Within DFT (PBEsol), Pd₈Rh (I4/mmm, no. 139) is found to have a volume of 14.4 Å^3/atom.
GaHf₆P₂ (P6̄2m, no. 189) was studied in SevenNet-0 (machine-learned potential), where its volume equals 18.7 Å^3/atom.
Within MACE-MPA-0 (machine-learned potential), PdPtLa₂P₂ (Amm2, no. 38) is found to have a volume of 21.3 Å^3/atom.
AlGa₅N₃Sb₃ (Cm, no. 8) was studied in MACE-MPA-0 (machine-learned potential), where its volume equals 19.0 Å^3/atom.
Within r²SCAN+SOC, LaPdZn2Si (Imm2) is found to have a volume of 18.8 Å^3/atom.
Within SevenNet-0 (machine-learned potential), Fe₃MgC (Pm3̄m, no. 221) is found to have a volume of 11.1 Å^3/atom.
Zn₂Zr₄O (P1̄, no. 2) was studied in DFT (PBEsol), where its volume equals 17.1 Å^3/atom.
Within PET-OMAD-S (machine-learned potential), VZrSb (I4/mmm, no. 139) is found to have a volume of 18.7 Å^3/atom.
Pd₄Rh (C2/m, no. 12) was studied in r2SCAN meta-GGA, where its volume equals 14.7 Å^3/atom.
Within PET-OMAD-S (machine-learned potential), Ba6Se4S (C2/m) is found to have a volume of 37.2 Å^3/atom.
Within r2SCAN meta-GGA, Sr2CaMg3 (P4/mmm) is found to have a volume of 35.1 Å^3/atom.
AlGaSbAs (P1, no. 1) was studied in SevenNet-l3i5 (machine-learned potential), where its volume equals 26.9 Å^3/atom.
PtTiSnSe₆ (P312, no. 149) was studied in rev-vdW-DF2, where its volume equals 23.8 Å^3/atom.
Within HSE06+D3, Ba₂SI₂ (C2/m, no. 12) is found to have a volume of 43.2 Å^3/atom.
Within DFT (PBEsol), InScN₂ (Pmma, no. 51) is found to have a volume of 11.9 Å^3/atom.
Within DFT (PBEsol), Pt₄Pd₂Fe₂V (Cm, no. 8) (remark: doubtful) is found to have a volume of 13.9 Å^3/atom.
Within AM05, V₆TeSe (Pm3̄, no. 200) is found to have a volume of 13.5 Å^3/atom.
Cs₃SO₄F (P4̄3m, no. 215) was studied in SevenNet-l3i5 (machine-learned potential), where its volume equals 24.2 Å^3/atom.
Within DFT (PBEsol), SnNaF₂Br (P2₁/m, no. 11) is found to have a volume of 20.4 Å^3/atom.
brookite TiO2 (Pbca) was studied in PET-OMAD-S (machine-learned potential), where its volume equals 10.6 Å^3/atom. Measurements on it find a volume of 10.72 Å³/atom (diffraction).
Within MEAM (force field), CoFe₅Mn₃ (Imm2, no. 44) is found to have a volume of 11.8 Å^3/atom.
TlIO₄ (I4₁/a, no. 88) was studied in r²SCAN+SOC, where its volume equals 18.4 Å^3/atom.
Co5In2Ni (Cm) was studied in r2SCAN meta-GGA, where its volume equals 13.6 Å^3/atom.
Within r2SCAN meta-GGA, Nb₂TaSe₃ (R32, no. 155) is found to have a volume of 17.7 Å^3/atom.